ZrWGe₄ (P2), (001) biaxial strain, ε = +0.5% by PET-MAD-S 1.6 (machine-learned potential) → mean atomic volume 16.5 Å³ per atom
Sn2SeTe (R-3m) by optB88-vdW → mean atomic volume 31.5 Å³ per atom
wurtzite gallium monoarsenide by MS2 → mean atomic volume 23.0 Å³ per atom [experiment: GaAs (F-43m): volume 22.59 Å³/atom (diffraction)]
NaAgCl₂ (R3̄m) by PET-OMat-S (machine-learned potential) → mean atomic volume 22.6 Å³ per atom
yttrium orthoniobate (P4̄m2) by MACE-MPA-0+D3(BJ) (machine-learned potential) → mean atomic volume 11.5 Å³ per atom [experiment: YNbO4 (C2/c): volume 12.36 Å³/atom (diffraction)]
In₃Ga₃N₄Sb₂ (Cm) by PET-MAD-S 1.6+D3(BJ) (machine-learned potential) → mean atomic volume 17.6 Å³ per atom
BaPbLaPO₆ (F4̄3m), (001) biaxial strain, ε = +3% by CHGNet 0.3.0 (machine-learned potential) → mean atomic volume 14.5 Å³ per atom
PtSn₄ (Ccce), (001) biaxial strain, ε = +0.75% by DFT (PBEsol) → mean atomic volume 25.0 Å³ per atom [experiment: unstrained PtSn4 (Ccce): volume 23.39 Å³/atom (diffraction)]
RuNbO4 (Cmmm) by MACE-MPA-0 (machine-learned potential) → mean atomic volume 11.7 Å³ per atom
GeSiO₄ (P321), (0001) biaxial strain, ε = +2% by rigid-ion Morse (force field) → mean atomic volume 18.7 Å³ per atom
BST 50/50 (P4/mmm), under uniaxial strain of -1% in the [110] direction by rigid-ion Morse (force field) → mean atomic volume 12.4 Å³ per atom
As2Se3 (C2/m) by MACE-MPA-0+D3(BJ) (machine-learned potential) → mean atomic volume 24.3 Å³ per atom [experiment: volume 23.13 Å³/atom (diffraction)]
MnFeSe2 (P-4m2), -1.2% biaxial strain in the (001) plane by DFT-LDA (remark: doubtful) → mean atomic volume 16.9 Å³ per atom
MnFe₃ (P4/mmm), (110) biaxial strain, ε = -1% by MEAM (force field) → mean atomic volume 11.8 Å³ per atom
Cs2CuCl4 (I4/mmm) by DFT (PBEsol) → mean atomic volume 28.9 Å³ per atom [experiment: Cs2CuCl4 (Pnma): volume 32.86 Å³/atom (diffraction)]
Pb₅S₂SeTe₂ (I4mm) by optB88-vdW → mean atomic volume 32.5 Å³ per atom
Na₂MgZn (P6₃/mmc) by PET-MAD-S 1.6 (machine-learned potential) → mean atomic volume 25.3 Å³ per atom
IrTi (Pm3̄m) by PW91 → mean atomic volume 15.2 Å³ per atom [experiment: IrTi (P4/mmm): volume 14.74 Å³/atom (diffraction)]
Ge2ZrTiO6 (Pmm2) by SevenNet-0 (machine-learned potential) → mean atomic volume 13.6 Å³ per atom
Si₈GeCSn₆ (Cm), under uniaxial strain of +0.8% in the [001] direction by DFT (PBE) → mean atomic volume 24.4 Å³ per atom
Ca₃GdRh₂₀Sb₆ (R3m) by PBE+U → mean atomic volume 17.6 Å³ per atom
Li5PS4Cl2 (Amm2), +0.5% biaxial strain in the (001) plane by r2SCAN meta-GGA → mean atomic volume 18.5 Å³ per atom
CoAg₂Cu₂ (R3m), (0001) biaxial strain, ε = +1.5% by MACE-MPA-0 (machine-learned potential) → mean atomic volume 14.7 Å³ per atom
Pt₂PdNiGe₄ (Pm), pressurized to 3 GPa by PET-OMat-S (machine-learned potential) → mean atomic volume 15.7 Å³ per atom